Computed values

| Crystal | Symmetry | System | Functional | Remark | Result | observed |
|---|---|---|---|---|---|---|
| Cr3Fe | P63/mmc | - | MEAM (force field) | - | cell volume per atom 12.0 Å3/atom | - |
| CoNi₃GeSi₃ | R3 | +3% biaxial strain in the (0001) plane, other dimensions held | DFT (r2SCAN) | - | nearest-neighbor distance averaged over all atoms 2.367 Å; shortest Ni–neighbor distance in the first coordination shell 2.369 Å; d_max from Ni to its first coordination shell 2.867 Å | - |
| Ca₂Ti₂As₂OCl₂ | I4/mmm | +1.5% biaxial strain in the (001) plane | PBEsol+DMFT | - | maximum PM-phase persistent d-shell moment 0.370 Bohr magnetons; instantaneous d-shell moment (maximum over sites) 1.503 Bohr magnetons; quasiparticle mass enhancement 1/Z 1.468 | - |
| ZrSn₂PtS₈ | P3m1 | +2% uniaxial strain along [1-100] | rev-vdW-DF2 | doubtful | effective mass of electrons 0.61 m_0 | - |
| Se (elemental selenium) | R3̄m | at 4 GPa | HSE06+D3(BJ) | - | cell volume per atom 21.8 Å3/atom | Se (P21/c) at ambient pressure: volume 30.28 Å³/atom (diffraction) |
| Na₃SeH | Pm3̄m | - | DFT (r2SCAN) | - | cell volume per atom 18.2 Å3/atom | - |
| TiMoSi₆C₈ | R3m | at 5 GPa | DFT (r2SCAN) | - | unit-cell parameter a 3.086 Å; c lattice constant 62.55 Å; density 3.944 g/cc; nearest-neighbor distance averaged over all atoms 1.892 Å; shortest Ti–neighbor distance in the first coordination shell 1.967 Å; d_max from Ti to its first coordination shell 2.090 Å | - |
| ZnTaNi₂ | P4/mmm | - | mBEEF | - | cell volume per atom 12.6 Å3/atom | - |
| tetragonal yttrium orthoniobate | I4₁/a | - | hybrid DFT (HSE06) | - | cell volume per atom 12.3 Å3/atom | YNbO4 (C2/c): volume 12.36 Å³/atom (diffraction) |
| CaGa4O7 | C2/c | - | hybrid DFT (HSE06) | - | calculated bandgap 4.44 eV | - |
| 2H-NbSe2 | P63/mmc | +2% uniaxial strain along [11-20], other dimensions held | vdW-DF3-opt1 | - | calculated bandgap 0.00 eV | unstrained NbSe2 (2H, P63/mmc): band gap 0 eV (a metal, no gap) |
| MnIr3 | Cmcm | - | PBEsol+DMFT | - | maximum PM-phase persistent d-shell moment 1.213 Bohr magnetons; instantaneous d-shell moment (maximum over sites) 2.410 Bohr magnetons; quasiparticle mass enhancement 1/Z 1.729 | - |